DFT results

- Na2PtC6N6 (#162), +0.5% biaxial strain parallel to (0001): mTASK (remark: doubtful) electron effective mass 4.89 electron masses
- NbMo2S4Se2 (#156): MACE-MPA-0 (machine-learned potential) (remark: doubtful: it includes the strain energy of another functional's geometry) formation energy -0.82 eV per atom
- BaLaNSe (Pca21): MACE-MPA-0 (machine-learned potential) lowest optical phonon at the zone centre (negative if imaginary) 44.26 cm⁻¹
- LaScGeN2O2 (#156): r2SCAN density 4.749 g/cm³, mean distance to the nearest neighbour 1.963 Å, lattice constant a 3.765 Å, lattice constant c 9.016 Å, mean distance from the Sc site to its 7 nearest neighbours 2.325 Å
- MgSc3Se (#63): SevenNet-l3i5 (machine-learned potential) (remark: doubtful: it relaxed to a cell whose proportions differ from the given one's by over 8%) bulk modulus 73 GPa
- Ni5AlSe2 (I4/mmm), +0.75% biaxial strain in the (001) plane: PBEsol+DMFT largest lasting moment of a d shell in the paramagnet 0.084 μB, largest instantaneous moment of a d shell 1.020 μB, mass enhancement of the quasiparticles 1.398
- Pb2Mg2SnSe5 (#160): PET-MAD-S 1.6 (machine-learned potential) lowest optical phonon at the zone centre (negative if imaginary) 20.37 cm⁻¹
- PbSiTeO6 (P-6c2): MACE-MPA-0 (machine-learned potential) volume 13.6 Å³ per atom
- PtPbH6 (R-3m): HSE06 computed smallest direct gap 3.871 eV
- L12 Ag3In: r2SCAN lattice constant a 4.187 Å, density 9.916 g/cm³, mean distance to the nearest neighbour 2.961 Å, shortest distance from Ag to its first shell of neighbours 2.961 Å, longest distance from Ag to its first shell of neighbours 2.961 Å; vs experiment: a = 4.144 Å (diffraction)
- Sr4SnGeO8 (#65): PBEsol electron effective mass 0.37 electron masses
- MoNi5 (P-62m), at 10 GPa: r2SCAN volume 10.8 Å³ per atom
- IrCu4Al2 (#166): SevenNet-0 (machine-learned potential) shear modulus (Hill average) 30.93 GPa, Young's modulus (Hill average) 84.22 GPa, elastic constant C11 139.2 GPa, elastic constant C12 79.23 GPa, elastic constant C13 68.74 GPa, elastic constant C33 211.7 GPa
- Sc2Sb4O8BrCl (#139): r2SCAN hole mass (harmonic mean over directions) 0.718 m_e, shear modulus (Hill average) 50.64 GPa, Young's modulus (Hill average) 127.7 GPa, elastic constant C11 288.0 GPa, elastic constant C12 39.47 GPa
- PbCdF4 (#123), at 20 GPa: PBEsol electron effective mass 0.41 electron masses
- Hf6VSb2 (#189): PBEsol volume 20.5 Å³ per atom